First-principles data

- CoTiF6 [R-3]: r2SCAN meta-GGA formation energy -3.15 eV/atom
- BPO4 [P61]: r2SCAN meta-GGA volumetric mass density 2.71 g/cc, ΔE vs. competing phases 16 meV atom⁻¹, cohesive energy of the solid 5.95 eV/atom; vs experiment: BPO4 (tetragonal, I-4): density = 2.804 g/cm³ (X-ray density, grown by chemical transport)
- Na2WCl6 [P21/c]: r2SCAN+rVV10 net magnetic moment μ 0.00 μB/atom
- (H3O)CoBr3 [R3c]: r2SCAN meta-GGA calculated minimum direct band gap 1.70 eV
- Na4Ag3Cl7 [R-3m]: DD-RSH-CAM with spin-orbit coupling calculated excess of the smallest direct bandgap over the fundamental bandgap at the DD-RSH-CAM level 0.00 eV
- TaMoC [Pca2_1]: r2SCAN meta-GGA incompressibility 297 GPa
- perovskite-type GdRh3B: r2SCAN meta-GGA net magnetic moment μ 1.27 μB/atom; vs experiment: saturation moment per atom = 1.384 μB (cubic perovskite, powder, in a saturating field, SQUID magnetometry)
- Th2UTe6 [Immm]: GGA-PBE volumetric mass density 8.31 g/cc, ΔE vs. competing phases 140 meV atom⁻¹, cohesive energy of the solid 4.59 eV/atom, N(EF) 0.63 per eV per atom
- YPt2Be2 [I4/mmm]: r2SCAN meta-GGA formation energy -0.89 eV/atom
- KBaNbO4 [P-3m1], ISPIN = 1: r2SCAN meta-GGA formation energy -2.82 eV/atom
- Bi4GeTe7 [P-3m1]: vdW-DF-cx volumetric mass density 7.66 g/cc, ΔE vs. competing phases 1 meV atom⁻¹; vs experiment: density = 7.61 g/cm³ (hexagonal)
- CsCl-type RbBr [Pm-3m]: r2SCAN+rVV10 volumetric mass density 4.06 g/cc, cohesive energy of the solid 3.14 eV/atom; vs experiment: RbBr (Fm-3m): cohesive energy = 584 kJ/mol, or 3.03 eV per atom (heats of formation); RbBr (cubic, Fm-3m): density = 3.35 g/cm³ (298 K)
- BaPbF6 [R-3m]: r2SCAN0 calculated minimum direct band gap 6.93 eV, volumetric mass density 6.10 g/cc, ΔE vs. competing phases 11 meV atom⁻¹
- BaSb [C2/m]: r2SCAN+rVV10 volumetric mass density 5.45 g/cc, ΔE vs. competing phases 40 meV atom⁻¹, cohesive energy of the solid 3.69 eV/atom, N(EF) 0.08 per eV per atom
- ZrNiGa [P-62m]: GGA-PBE net magnetic moment μ 0.00 μB/atom
- CsUNbO6 [P2_1/c]: r2SCAN meta-GGA volume per atom 19.0 Å3/atom; vs experiment: volume = 18.50 Å³/atom (diffraction)
- Zr3Ta5V16 [P3m1]: r2SCAN meta-GGA formation energy -0.04 eV/atom
- H5IO3 [C2]: r2SCAN+D4 formation energy -0.82 eV/atom
- KAgTe [P-6m2]: r2SCAN+rVV10 net magnetic moment μ 0.00 μB/atom
- LaBr2Cl [P2_1/m]: the RPA on formation and cohesion (on PBEsol's orbitals) formation energy in the random phase approximation -2.36 eV/atom
- BaIrCd2 [Cmcm]: r2SCAN meta-GGA volumetric mass density 8.87 g/cc, cohesive energy of the solid 3.06 eV/atom, N(EF) 0.57 per eV per atom
- BaAlSn [P3m1]: r2SCAN meta-GGA net magnetic moment μ 0.00 μB/atom
- Ni8As [I4/mmm]: GGA-PBE volumetric mass density 9.00 g/cc, ΔE vs. competing phases 30 meV atom⁻¹, cohesive energy of the solid 4.62 eV/atom, N(EF) 1.33 per eV per atom
- Be2CoO3 [Cmc21]: r2SCAN+U net magnetic moment μ 0.00 μB/atom
- Cs2PdI2Br4 [I4/mmm]: HSE06 hybrid DFT calculated minimum direct band gap 1.44 eV
- SrSiF6 [Cmc2_1]: r2SCAN meta-GGA max. thickness-shear k² 3.5 %, largest transverse piezoelectric stress coefficient e31,f of a film clamped in plane 0.30 C m⁻², highest thin-film figure of merit for energy harvesting (e31,f²/ε) 1.4 GPa
- ThIrGe3 [I4mm]: r2SCAN meta-GGA formation energy -0.65 eV/atom
- monoclinic BaBiO3 [C2/m]: r2SCAN meta-GGA formation energy -2.00 eV/atom
- PbSnS2 [Pmc2_1]: r2SCAN+rVV10 formation energy -0.60 eV/atom
- Ba2MnFeO6 [Cc]: r2SCAN+U largest local moment 3.31 Bohr magnetons, saturation magnetization 0.00 T, ferromagnetic stabilization energy relative to the lowest competing magnetic order -21 meV per magnetic atom
- MgMnGe2O6 [C2/c]: r2SCAN+U volume per atom 11.4 Å3/atom
- VFeSb [F-43m]: r2SCAN+rVV10 calculated Eg 0.00 eV